Simulation summary

compound  symmetry  system  method  remark  result  measured
hexagonal GaInO3  -  -  BEEF-vdW  -  calculated max. energy gap near EF 1.329 eV; calculated energy of the lowest unoccupied state relative to the highest occupied state 1.329 eV  GaInO3 (β-Ga2O3 type, C2/m): band gap = 3.3 eV (approximate)
Hg2GeTe4  I-4  Al_Hg (site 2 of 2), 1 in 10  HSE06  -  calculated max. energy gap near EF 0.769 eV; calculated energy of the lowest unoccupied state relative to the highest occupied state 0.000 eV  undoped Hg2GeTe4 (I-4): band gap = 0.4 eV (polycrystal, Goldsmid-Sharp estimate from the measured Seebeck maximum)
orthorhombic perovskite InLaO3  -  Re_In, 25% Re  HSE06  -  calculated max. energy gap near EF 2.024 eV; calculated energy of the lowest unoccupied state relative to the highest occupied state 1.405 eV; total spin magnetic moment of the cell 2 μB  -
pseudo-hollandite Cr5TlS8  -  V_S^0 (site 3 of 4), 28-atom cell  HSE06  not the ground state  calculated max. energy gap near EF 0.443 eV; calculated energy of the lowest unoccupied state relative to the highest occupied state 0.374 eV; total spin magnetic moment of the cell 32 μB; highest spin magnetic moment among all atomic sites 3.381 μB  -
NbBiSr2O6  R3  V_O^0 (4-fold site), 30-atom cell  RS-DDH  doubtful  calculated max. energy gap near EF 2.042 eV  -
Al3InN3P  Pm  -  r²SCAN  -  calculated max. energy gap near EF 0.202 eV; calculated energy of the lowest unoccupied state relative to the highest occupied state 0.202 eV  -
Sn4Pb8S9BrSe2  Cm  close pair  HSE06  -  calculated max. energy gap near EF 0.224 eV; calculated energy of the lowest unoccupied state relative to the highest occupied state 0.000 eV  -
In2YCsBr6  R3  Y_In^0 (site 2 of 2), 30-atom cell  r²SCAN+D3(BJ)  -  calculated max. energy gap near EF 2.059 eV; calculated energy of the lowest unoccupied state relative to the highest occupied state 0.457 eV  -
Bi2Ge3O9  P63/m  W_Ge, 1 in 6  HSE06  -  calculated max. energy gap near EF 2.941 eV; calculated energy of the lowest unoccupied state relative to the highest occupied state 2.941 eV  -
CaGe2O5  P-1  -  HSE06  -  calculated max. energy gap near EF 4.609 eV; calculated energy of the lowest unoccupied state relative to the highest occupied state 4.609 eV  -
AlGa4InSb6  P2  -  DD-RSH-CAM  -  calculated max. energy gap near EF 0.741 eV; calculated energy of the lowest unoccupied state relative to the highest occupied state 0.741 eV  -
baddeleyite TiO2  -  -  EV93  -  calculated max. energy gap near EF 2.475 eV; calculated energy of the lowest unoccupied state relative to the highest occupied state 2.475 eV  TiO2 (phase not stated): band gap = 3.0 eV (298 K)
TiCs2P2  Ibam  vanadium substitutional on Ti, 1 in 6  HSE06  -  calculated max. energy gap near EF 0.760 eV; calculated energy of the lowest unoccupied state relative to the highest occupied state 0.760 eV; total spin magnetic moment of the cell 1 μB; highest spin magnetic moment among all atomic sites 0.941 μB  -
chalcopyrite AgGaS2  I-42d  -  TASK  -  calculated max. energy gap near EF 2.355 eV; calculated energy of the lowest unoccupied state relative to the highest occupied state 2.355 eV  band gap = 2.7 eV
post-perovskite MgSiO3  -  Ni_Mg, 1 in 10  DD-r²SCANH  -  calculated max. energy gap near EF 8.008 eV; calculated energy of the lowest unoccupied state relative to the highest occupied state 8.008 eV; total spin magnetic moment of the cell 2 μB; highest spin magnetic moment among all atomic sites 1.763 μB  undoped MgSiO3 (enstatite, Pbca): band gap = 8.8 eV (300 K, normal-incidence specular reflectance)
MgCd6ZnSe8  I-4m2  neutral H interstitial, 32-atom cell  PBEsol  -  calculated max. energy gap near EF 0.646 eV; calculated energy of the lowest unoccupied state relative to the highest occupied state 0.000 eV  -